Simulation summary

We ran CHGNet 0.3.0 (machine-learned potential) on fcc Ag and found that its shear modulus (VRH average) is 16.84 GPa, its polycrystalline Young's modulus (Hill) is 46.96 GPa, its C11 is 87.58 GPa, its C12 is 66.98 GPa, its C44 is 23.42 GPa and its Voigt-Reuss-Hill Poisson ratio ν_VRH is 0.394. Measurements on it find a shear modulus of 30.3 GPa (293 K, isotropic aggregate), a Young's modulus of 82.7 GPa (isotropic), a C11 of 124 GPa (single crystal, 300 K), a C12 of 89.7 GPa (single crystal, 293 K, isothermal), a C44 of 46.1 GPa and a Poisson's ratio of 0.37 (fcc, annealed).
We ran MACE-MPA-0 (machine-learned potential) on monoclinic ZnV2O6 (C2) (biaxial ε∥ = +0.75%, (001) plane) and found that its volume per atom is 15.0 Å^3/atom.
When Zr2Ti4NbN7 (R-3m) (+1% biaxial strain in the (0001) plane) is calculated with WC, the mean density of states in a window of roughly ±0.4 eV centred on EF is 0.410 states/eV per atom.
When B2 CuPd (Pm-3m) (+2% biaxial strain in the (001) plane, other dimensions held) is calculated with SevenNet-0 (machine-learned potential) (remark: without LO-TO splitting), the ω_max(Γ) is 175 cm^-1.
We ran AM05 on trigonal LiMgGa2Ge2 (P3m1) and found that its calculated energy band gap is 0.00 eV.
We ran revTPSS on monoclinic LaNbS4 (Cm) (remark: doubtful: it includes the strain energy of another functional's geometry) and found that its formation energy is -1.12 eV per atom.
We ran PET-OMat-S (machine-learned potential) on tetragonal Cd2Co3Ni3C2 (P-4m2) and found that its formation energy is 0.05 eV per atom.
When cubic BaSrTi2O6 (Fm-3m) (biaxial ε∥ = -0.75%, (111) plane) is calculated with PBEsol, the total energy per atom referenced to zero strain is 1.855 meV per atom and the average in-plane normal stress (+ tensile, − compressive) is -2.959 GPa.
We ran LDA on WReS3Se (P3m1) and found that its volume per atom is 17.7 Å^3/atom.
When Pt2Mo-type VNi2 (P = 4.5 GPa) is calculated with PBEsol, the mean density of states in a window of roughly ±0.2 eV centred on EF is 0.871 states/eV per atom and the average Fermi velocity is 3.416 10⁵ m/s.
We ran r2SCAN+D4 on monoclinic CsLuC2O6 (C2/c) (+2% strain applied along the [100] axis) (remark: doubtful) and found that its harmonic mean of the directional hole effective masses is 2.963 mₑ.
We ran PBEsol on Rb2HfCl6 (Fm-3m) (on the lattice of Cs2HfCl6) (remark: without LO-TO splitting) and found that its ω_max(Γ) is 330 cm^-1.
We ran r2SCAN on monoclinic In2GeSiO7 (Cm) and found that its electron band mass is 0.32 mₑ.
When orthorhombic TaNb3As2P2 (Pmm2) is calculated with WC (remark: doubtful: it includes the strain energy of another functional's geometry), the formation energy is -0.87 eV per atom.
We ran revPBE+D3(BJ) on tetragonal AgO4I (I-42m) and found that its lowest ω_opt(Γ) (< 0 if imaginary) is 72.11 cm^-1.
When hexagonal NiAuIn (P63/mmc) is calculated with PBEsol, the mean density of states in a window of roughly ±0.2 eV centred on EF is 0.529 states/eV per atom.